Simulation summary

Experimentally, NaSi2N3 (Cmc21) has a volume of 10.59 Å³/atom (293 K, diffraction). Within CHGNet 0.3.0 (machine-learned potential), NaSi2N3 (space group Cmc21, No. 36) is found to have an atomic volume of 10.8 Å³/atom. Al5InN2P4 (space group Pm) was studied in DFT (PBEsol), where its atomic volume equals 17.4 Å³/atom. Within DFT (PBEsol), zinc-blende SnC (space group F-43m) is found to have an atomic volume of 15.9 Å³/atom. Within PET-MAD-S 1.6 (machine-learned potential), WMoN2 (space group Imm2, No. 44) is found to have an atomic volume of 10.1 Å³/atom. Co2CuAl (space group C2/c, No. 15) was studied in MACE-MPA-0 (machine-learned potential), where its atomic volume equals 11.6 Å³/atom. Zr6FeTeS (space group P-6) was studied in DFT (r2SCAN), where its atomic volume equals 19.7 Å³/atom. Ca3MnO4 (space group C2/m, No. 12) was studied in DFT (PBEsol), where its atomic volume equals 12.8 Å³/atom. Within SevenNet-l3i5 (machine-learned potential), TaNbO5 (space group Pmn21, No. 31) is found to have an atomic volume of 14.4 Å³/atom.